Computed values

C22H12S4 (P-1), at 1 GPa by r2SCAN+rVV10 → CBM effective mass 2.93 mₑ
ordered MgS0.6Se0.4 (No. 8) by DFT (PBEsol) → calculated minimum direct band gap 2.785 eV
CoNi7Si2Ge2 (No. 6), at 10 GPa by WC → D(E) averaged from about 0.4 eV below to about 0.4 eV above EF 0.445 states/eV per atom
Pb3Nb2O8 (R-3m) by MS2 → average volume per atom 16.0 A^3/atom
LaLuV2O8 (No. 119) by r2SCAN meta-GGA → average volume per atom 14.0 A^3/atom
Y2S2Te (I4/mmm) by HSE06 hybrid DFT → calculated energy gap 1.36 eV
HfRu4Zn2Ge (No. 123) by MACE-MPA-0 (machine-learned potential) → average volume per atom 14.7 A^3/atom
Gd2Ag2In (No. 127) by r2SCAN meta-GGA → magnetization M 3.04 μB per atom
Mg2MnN3 (No. 2) by HSE06 hybrid DFT → calculated minimum direct band gap 2.088 eV, highest spin moment of any atom 1.709 μB
Ag3CuSe2 (R32), -1.5% biaxial strain in the (11-20) plane by r2SCAN meta-GGA → elastic strain energy 2.631 meV per atom, avg. in-plane stress (+ = tension) -1.358 GPa
TaAg2Al5 (No. 139) by TPSS (remark: doubtful: it includes the strain energy of another functional's geometry) → formation enthalpy -0.13 eV atom⁻¹
SnF4 (No. 15) by r2SCAN+D3(BJ) → average volume per atom 11.5 A^3/atom; vs experimental value: SnF4 (I4/mmm): volume = 13.01 Å³/atom (diffraction)
Co3Ni (No. 187), at 8 GPa by DFT (PBEsol) → lattice parameter along the a axis 2.427 Å, c-axis lattice parameter 7.865 Å, calculated density 9.748 g/cc, average nearest-neighbor distance 2.409 Å, d_min(Ni–any atom) 2.424 Å
Zr3VCN3 (No. 123) by r2SCAN+SOC (remark: not the ground state) → calculated energy gap 0.00 eV
UPd2Sn3 (No. 191) by r2SCAN meta-GGA (remark: not the ground state) → average volume per atom 22.4 A^3/atom
Hf2Nb3Te4 (Cm) by PET-OMAD-S (machine-learned potential) → average volume per atom 22.1 A^3/atom
Co7Ni (No. 225) by SevenNet-0 (machine-learned potential) → bulk modulus K 150 GPa
ScInSi2O7 (Imma), -2% biaxial strain in the (001) plane by HSE06 hybrid DFT → calculated minimum direct band gap 5.321 eV
Cu3Ag6In2 (C2/m) by MACE-MPA-0 (machine-learned potential) → formation enthalpy 0.04 eV atom⁻¹
YNiIn (P-62m), +3% biaxial strain in the (10-10) plane by r2SCAN meta-GGA → D(E) averaged from about 0.2 eV below to about 0.2 eV above EF 0.758 states/eV per atom, avg. in-plane stress (+ = tension) 3.610 GPa
CaSiSeO6 (P312) by DFT (PBEsol) (remark: doubtful) → hole effective mass mh* harmonically averaged over directions 4.338 mₑ
TaMoN2 (No. 25), Pmm2-ordered, unlike-pair fraction 33% by BEEF-vdW (remark: doubtful: it includes the strain energy of another functional's geometry) → formation enthalpy -0.65 eV atom⁻¹
Fe2Si (No. 164), nonmagnetic calculation by OFR2 (remark: doubtful: it includes the strain energy of another functional's geometry) → total energy with respect to the ferromagnetically initialised solution 268.8 meV per Fe atom
Sc2H2IBr3 (No. 156) by HSE06+BSE → n at 589 nm including e–h interaction 2.656
BaPt3Cu2 (P6/mmm), -1.2% uniaxial strain along [0001] by r2SCAN meta-GGA → average strain perpendicular to the loading direction 0.393 %
Fe2Co3Sn (P-3m1) by DFT (PBEsol) → formation enthalpy -0.01 eV atom⁻¹
NdAlSi2 (P-3m1), +0.8% biaxial strain in the (0001) plane by HISS → calculated energy gap 0.00 eV
ordered In0.5Ga0.5P0.5As0.25Sb0.25 (No. 5) by PET-OMat-S (machine-learned potential) → average volume per atom 26.5 A^3/atom
Co2NiO3 (P-3m1) by PBEsol+SOC (remark: not the ground state) → magnetization M 0.96 μB per atom
Nb8V (No. 139) by PET-OMat-S (machine-learned potential) → formation enthalpy 0.03 eV atom⁻¹
Heusler MgNi2Sb by DFT (PBEsol) → lowest ω_opt(Γ) (< 0 if imaginary) 109.0 cm⁻¹
Ca4Fe4P4CN3 (No. 107) by r2SCAN-L (remark: doubtful: it includes the strain energy of another functional's geometry) → formation enthalpy -0.85 eV atom⁻¹